Calculated properties

Sr3GeO (#74) by LDA => computed electronic band gap 0.0 eV
Sr5CaAg4Hg2 (#12) by GGA-PBEsol => Θ_D (elastic) 170.2 K
BaCa3H4N4 (#107) by PBE0 => computed electronic band gap 3.7 eV
Ca2Zn2SiGe (P-6m2) by WC (remark: doubtful: it includes the strain energy of another functional's geometry) => enthalpy of formation -0.5 eV per atom
Ga3BP4 (R3m), at 10 GPa by EV93 => computed E_g (direct) 1.034 eV
Sr2AgAuPSb (#8) by HSE12s => mean atomic volume 26 Å^3/atom
Nb3ZrS5Te3 (#156) by BEEF-vdW => density of states N(E) averaged over approximately E_F ± 0.4 eV 0.616 states/eV per atom
Sc2In2N (R-3m) by MACE-MPA-0 (machine-learned potential) => mean atomic volume 19 Å^3/atom
YSc2InN4 (P4mm), +2.25% biaxial strain in the (001) plane, other dimensions held by MS0 => strain energy 12.98 meV/atom, average in-plane stress (σ_xx + σ_yy)/2 (tensile > 0) 8.606 GPa
L12 MnPt3 (#221) by OFR2 => mean atomic volume 15 Å^3/atom; vs expt.: volume = 14.83 Å³/atom (diffraction)
CdMg7O8 (#156) by r²SCAN => softest optical mode frequency at q = 0 (negative if unstable) 101.7 cm-1, mean high-frequency relative permittivity 3.047, polarization-averaged long-wavelength refractive index 1.746, birefringence Δn (n_e − n_o) 0.028
P2Se (#11), +1.5% biaxial strain parallel to (001), zero out-of-plane strain by LDA => computed electronic band gap 0.0 eV
Ga4AlP2BiSb2 (Cm) by PET-MAD-S 1.6 (machine-learned potential) => shear modulus (VRH average) 35.36 GPa, Hill Young's modulus E_H 87.99 GPa, ω_max(Γ) of the simulation cell 397.9 cm-1, alloy formation enthalpy from the Cm parent compounds Ga4AlP2Sb3 and Ga4AlP2Bi3 3.641 meV/atom, VRH Poisson's ratio 0.244, longitudinal wave velocity of the polycrystalline aggregate 4.437 km/s
TlNaTeBr4Cl2 (#5) by GGA-PBEsol => bulk modulus 13 GPa
Pb4Ge3Sn (R3m) by vdW-DF3-opt1 => mean atomic volume 33 Å^3/atom
Hf2S2SeTe (#156) by r2SCAN+D3(BJ) => a 3.731 Å, lattice constant c 12.45 Å, D_calc 6.944 g/cm³, mean nearest-neighbour distance 2.639 Å